Calculated properties

Compound  Symmetry  Case  Theory  Result  lab value
tetragonal MoGeSi  No. 123  (001) in-plane biaxial strain of +0.75%  DFT (PBEsol)  cell parameter a 3.267 Å; unit cell dimension c 7.975 Å; density ρ 7.676 g/cm3; mean nearest-neighbour (NN) spacing 2.620 Å; smallest first-neighbour distance of silicon 2.549 Å; distance from Si to its farthest first-shell neighbor 2.713 Å  -
hexagonal MoTaSe4  No. 187  -  rev-vdW-DF2  cell parameter a 3.377 Å; unit cell dimension c 12.93 Å; density ρ 7.705 g/cm3; mean nearest-neighbour (NN) spacing 2.573 Å  -
tetragonal Nb4CN2  No. 139  (001) in-plane biaxial strain of -0.75%  DFT (r2SCAN)  cell parameter a 4.388 Å; unit cell dimension c 8.738 Å; density ρ 8.126 g/cm3; mean nearest-neighbour (NN) spacing 2.156 Å; smallest first-neighbour distance of nitrogen 2.184 Å; distance from N to its farthest first-shell neighbor 2.195 Å  -
Pb2Bi2Se5  P-3m1  +2% biaxial strain in the (0001) plane  rev-vdW-DF2  cell parameter a 4.332 Å; unit cell dimension c 16.38 Å; density ρ 7.655 g/cm3; mean nearest-neighbour (NN) spacing 2.998 Å; smallest first-neighbour distance of lead 3.074 Å; distance from Pb to its farthest first-shell neighbor 3.085 Å  unstrained Pb2Bi2Se5 (Pb2Bi2Se5 type, P-3m1): a = 4.22, c = 16.42 Å
B2 RuSc  No. 221  -  DFT (PBE)  cell parameter a 3.213 Å; density ρ 7.309 g/cm3; mean nearest-neighbour (NN) spacing 2.783 Å; smallest first-neighbour distance of ruthenium 2.783 Å; distance from Ru to its farthest first-shell neighbor 2.783 Å  a = 3.203 Å (CsCl type), density 7.4 g/cm³ (B2)
trigonal ordered CdS0.5Te0.5  No. 156  [11-20] axis strained uniaxially by +1%  DFT (PBEsol)  cell parameter a 4.353 Å; unit cell dimension c 14.24 Å; density ρ 5.423 g/cm3; mean nearest-neighbour (NN) spacing 2.624 Å; smallest first-neighbour distance of cadmium 2.518 Å; distance from Cd to its farthest first-shell neighbor 2.826 Å  -
trigonal ordered Ga0.75Al0.25As  No. 156  -  DFT (r2SCAN)  cell parameter a 3.997 Å; unit cell dimension c 13.17 Å; density ρ 4.881 g/cm3; mean nearest-neighbour (NN) spacing 2.452 Å; smallest first-neighbour distance of aluminum 2.449 Å; distance from Al to its farthest first-shell neighbor 2.467 Å  -
monoclinic Mo3WTa2C6  No. 8  [001] axis strained uniaxially by +4.5%  DFT (PBE)  cell parameter a 9.829 Å; b-axis length 4.359 Å; unit cell dimension c 6.499 Å; density ρ 11.43 g/cm3; mean nearest-neighbour (NN) spacing 2.136 Å; smallest first-neighbour distance of molybdenum 2.028 Å  -
orthorhombic Bi2TiS6  No. 43  -  DFT (PBE)  cell parameter a 7.370 Å; b-axis length 16.99 Å; unit cell dimension c 20.56 Å; density ρ 3.396 g/cm3; mean nearest-neighbour (NN) spacing 2.249 Å; smallest first-neighbour distance of bismuth 2.508 Å  -
orthorhombic GeRuSe4  No. 65  at p = 0.5 GPa  DFT (PBE)  cell parameter a 8.266 Å; b-axis length 8.272 Å; unit cell dimension c 3.936 Å; density ρ 6.041 g/cm3; mean nearest-neighbour (NN) spacing 2.500 Å; smallest first-neighbour distance of ruthenium 2.480 Å  -
TiVO4  Pc  -  DFT (PBEsol)  cell parameter a 5.414 Å; b-axis length 4.561 Å; unit cell dimension c 5.399 Å; density ρ 4.480 g/cm3; mean nearest-neighbour (NN) spacing 1.854 Å; conventional unit cell angle β 115.1 deg  -
RuWCN  P-6m2  at 3 GPa  DFT (PBEsol)  cell parameter a 2.865 Å; unit cell dimension c 11.18 Å; density ρ 13.00 g/cm3; mean nearest-neighbour (NN) spacing 2.137 Å; smallest first-neighbour distance of tungsten 2.111 Å; distance from W to its farthest first-shell neighbor 2.173 Å  -
Au4AgIn2Sn  Pmm2  -  DFT (PBEsol)  cell parameter a 3.451 Å; b-axis length 4.374 Å; unit cell dimension c 10.56 Å; density ρ 12.96 g/cm3; mean nearest-neighbour (NN) spacing 2.792 Å  -
ZrTiVN3  P3m1  -1.6% uniaxial strain along [1-100]  DFT (r2SCAN)  cell parameter a 3.033 Å; unit cell dimension c 7.461 Å; density ρ 6.420 g/cm3; mean nearest-neighbour (NN) spacing 2.118 Å; smallest first-neighbour distance of nitrogen 2.080 Å; distance from N to its farthest first-shell neighbor 2.254 Å  -
trigonal Pt3ZrSe5Te3  No. 156  (0001) in-plane biaxial strain of -1%  PBE+D3(BJ)  cell parameter a 3.825 Å; unit cell dimension c 21.36 Å; density ρ 8.920 g/cm3; mean nearest-neighbour (NN) spacing 2.622 Å; smallest first-neighbour distance of selenium 2.534 Å; distance from Se to its farthest first-shell neighbor 2.716 Å  -
orthorhombic Ni9Fe2Mn  No. 65  (001) in-plane biaxial strain of +0.8%  DFT (PBEsol)  cell parameter a 4.987 Å; b-axis length 14.96 Å; unit cell dimension c 3.463 Å; density ρ 8.934 g/cm3; mean nearest-neighbour (NN) spacing 2.459 Å; smallest first-neighbour distance of manganese 2.487 Å  -
rhombohedral Ti7C3N4  No. 160  -  DFT (r2SCAN)  cell parameter a 3.020 Å; unit cell dimension c 51.88 Å; density ρ 5.192 g/cm3; mean nearest-neighbour (NN) spacing 2.125 Å; smallest first-neighbour distance of titanium 2.110 Å; distance from Ti to its farthest first-shell neighbor 2.168 Å  -
tetragonal Al2FeLa3O9  No. 123  -  DFT (PBEsol)  cell parameter a 3.773 Å; unit cell dimension c 11.39 Å; density ρ 6.870 g/cm3; mean nearest-neighbour (NN) spacing 2.041 Å; smallest first-neighbour distance of aluminum 1.877 Å; distance from Al to its farthest first-shell neighbor 1.886 Å  -
orthorhombic Cu5VY5  No. 63  -  DFT (PBE)  cell parameter a 3.856 Å; b-axis length 10.28 Å; unit cell dimension c 23.64 Å  -
hexagonal Ga5Mg  No. 187  -  DFT (PBEsol)  cell parameter a 3.076 Å; density ρ 5.661 g/cm3; mean nearest-neighbour (NN) spacing 2.818 Å  -
monoclinic Al8Te2Se3S3  No. 8  (100) in-plane biaxial strain of -0.75%  r2SCAN+D3(BJ)  cell parameter a 16.74 Å; b-axis length 3.735 Å; unit cell dimension c 12.88 Å; density ρ 3.333 g/cm3; mean nearest-neighbour (NN) spacing 2.415 Å; smallest first-neighbour distance of aluminum 2.338 Å  -
tetragonal In2Ti3Zr3C2  No. 115  -  DFT (PBE)  cell parameter a 4.425 Å; unit cell dimension c 8.814 Å; density ρ 6.457 g/cm3; mean nearest-neighbour (NN) spacing 2.369 Å; smallest first-neighbour distance of zirconium 2.212 Å; distance from Zr to its farthest first-shell neighbor 2.281 Å  -
FeB-type TiSi  Pnma  -1.2% uniaxial strain along [010]  DFT (PBE)  cell parameter a 6.569 Å; b-axis length 3.603 Å; unit cell dimension c 5.015 Å; density ρ 4.250 g/cm3; mean nearest-neighbour (NN) spacing 2.480 Å; smallest first-neighbour distance of silicon 2.394 Å  TiSi (Pnma): a = 6.55, b = 3.64, c = 4.99 Å (published cell of synthetic TiSi, on the paper's own axes); unstrained TiSi (orthorhombic, Pnma): density 4.34 g/cm³ (printed as specific gravity)
Pt2CuIn  P4/mmm  -  DFT (PBE)  cell parameter a 4.069 Å; unit cell dimension c 3.833 Å; density ρ 14.88 g/cm3; mean nearest-neighbour (NN) spacing 2.795 Å; smallest first-neighbour distance of platinum 2.795 Å; distance from Pt to its farthest first-shell neighbor 2.878 Å  -